First-principles data

Within PET-OMat-S (machine-learned potential), NiPd2CuSn2 (Immm) is found to have a lowest ω_opt(Γ) (< 0 if imaginary) of 60.88 cm^-1.
Within DFT-LDA, C22H12S4 (P-1) (remark: doubtful) is found to have an orientationally averaged effective hole mass (harmonic average) of 4.152 m_e.
CoRu2Sb (Fm-3m) was studied in rVV10, where its orbital moment of the most magnetic element equals 0.134 μ_B.
Within HSE, Ca3MgZn2N2As2 (Pm) (remark: doubtful: it includes the strain energy of another functional's geometry) is found to have a ΔHf of -0.80 eV per atom.
SOI2 (P21/m) was studied in HSEsol, where its calculated direct band gap equals 1.780 eV.
Cs3SO4H (P-43m) (+1% [111] uniaxial strain) was studied in HSE, where its cell length a equals 6.022 Å, its D_calc equals 3.770 g/cm³, its mean nearest-neighbour distance equals 2.157 Å, its distance from oxygen to the closest atom in its first coordination shell equals 1.476 Å, its maximum first-shell O–neighbour separation r_max equals 1.476 Å and its mean transverse normal strain equals -0.266 %.
As measured, unstrained FeSi2 (Cmce) has a density of 4.94 g/cm³ (298 K, X-ray density). As measured, unstrained FeSi2 (γ, cubic CaF2 type, Fm-3m) has a = 5.43 Å (metastable phase). Within r²SCAN, γ-FeSi2 (biaxial ε∥ = +0.5%, (111) plane) is found to have a cell length a of 5.351 Å, a D_calc of 4.856 g/cm³, a mean nearest-neighbour distance of 2.314 Å, a distance from iron to the closest atom in its first coordination shell of 2.314 Å, a maximum first-shell Fe–neighbour separation r_max of 2.318 Å and a lattice strain Δd/d0 of the (111) planes of -0.595 %.
Within MS0, CuSnS3 (P21/m) is found to have a density of states within about 0.2 eV of the Fermi energy of 0.293 states/eV per atom.
PbZn3S2Se2 (Cmm2) was studied in PBEsol+D3(BJ) (remark: doubtful: it relaxed to a cell whose proportions differ from the given one's by over 8%), where its transverse wave speed cT in a polycrystalline solid equals 1.703 km s⁻¹ and its θD from elastic constants equals 203.5 K.
Within HSE, a two-dimensional crystal of GeBiSbSe4 (remark: doubtful) is found to have an electron affinity (EA) of 5.65 eV.
Hf2O (P-3m1) was studied in r2SCAN+rVV10, where its calculated Eg equals 0.00 eV.
Within GGA-PBEsol, LaY2Co4Ga2 (C2/m) is found to have a near-EF spin polarization of -9.55 % and a largest local spin magnetic moment μ_spin of 0.480 μ_B.
Within PET-OMAD-S (machine-learned potential), VHf2TaSi4 (Pmmm) is found to have a lowest ω_opt(Γ) (< 0 if imaginary) of -81.58 cm^-1.
Within r²SCAN, Co2Cu3In5 (P3m1) (at 16 GPa) is found to have a volume change of -14.13 %.
Within GGA-PBEsol, L21 GdAg2In (+2.25% [110]/[001] shear strain) is found to have a mean nearest-neighbour distance of 2.957 Å, a distance from gadolinium to the closest atom in its first coordination shell of 2.983 Å and a maximum first-shell Gd–neighbour separation r_max of 3.010 Å.
Measurements on RbMnCl3 (phase not stated) find an ordered moment of 4.2 μB (for Mn, 4.2 K, from (102) magnetic line, neutron diffraction). Within DFT-LDA, RbMnCl3 (P4/mbm) (spin-parallel state) is found to have a largest local spin magnetic moment μ_spin of 4.539 μ_B.
Ag2SnGeSi2P6 (P1) (P1 ordered phase, 57% dissimilar pairs) was studied in HSE (remark: doubtful: it includes the strain energy of another functional's geometry), where its ΔE relative to the P1 ordered structure (71% unlike pairs) equals 0.788 meV per atom.
Within GGA-PBEsol, Cd4ZnSeTe4 (I-4m2) is found to have a B0 of 45 GPa.
Within r²SCAN, ZrNb2MoC4 (R-3m) is found to have a cell length a of 3.189 Å, a unit-cell edge length c of 31.13 Å, a D_calc of 7.652 g/cm³ and a mean nearest-neighbour distance of 2.239 Å.
Within HSE, Ni4V2Ge5 (Ibam) (+2% [100] uniaxial strain) is found to have a density of states within about 0.4 eV of the Fermi energy of 0.423 states/eV per atom.
Experiment gives unstrained Ca3GeO (Pm-3m) a volume of 21.14 Å³/atom (diffraction). cubic antiperovskite Ca3GeO (biaxial ε∥ = +1%, (001) plane) was studied in PET-OMAD-S (machine-learned potential), where its cell volume per atom equals 20.7 Å3/atom.
PbZrP2O8 (C2/m) was studied in SevenNet-0 (machine-learned potential), where its cell volume per atom equals 14.8 Å3/atom.
Within r2SCAN-L, NaCl-type HgO is found to have a density of states within about 0.2 eV of the Fermi energy of 0.401 states/eV per atom and a mean Fermi velocity ⟨vF⟩ of 2.887 10⁵ m/s.
Within GGA-PBEsol, MgCdZn2TeSe3 (Pm) is found to have a cell volume per atom of 26.1 Å3/atom.
Sr2RhZn (R3m) was studied in r²SCAN, where its ΔHf equals -0.38 eV per atom.
NdAs2O4Cl (P4/mmm) was studied in BEEF-vdW, where its near-EF spin polarization equals 97.08 % and its largest local spin magnetic moment μ_spin equals 2.842 μ_B.
HfZrTi2O8 (Cm) (biaxial ε∥ = -0.8%, (001) plane) was studied in r²SCAN, where its orientationally averaged effective hole mass (harmonic average) equals 1.769 m_e, its E(ε) − E(0) equals 1.444 meV per atom and its mean biaxial stress (tension positive) equals -2.031 GPa.
Within GGA-PBEsol, Sc3InAl2N6 (Amm2) is found to have a ΔHf of -1.35 eV per atom.
Within GGA-PBEsol, Fe5Co3PtNi (P4mm) (-0.5% [110] uniaxial strain) is found to have a net magnetization of 1.94 Bohr magnetons per atom.
Within GGA-PBEsol, CoGa2O6 (Pnnm) (ferromagnetic (001) sheets with alternating magnetization) is found to have a cell volume per atom of 10.2 Å3/atom.
Nb2ZrSeTe5 (P3m1) (biaxial ε∥ = +1.2%, (0001) plane) was studied in r2SCAN+D3(BJ), where its density of states within about 0.2 eV of the Fermi energy equals 0.634 states/eV per atom, its E(ε) − E(0) equals 2.597 meV per atom and its mean biaxial stress (tension positive) equals 1.241 GPa.
In2Ga2PSb3 (P3m1) (-2.4% equibiaxial strain in (0001), other strain components zero) was studied in HSE, where its calculated Eg equals 0.00 eV.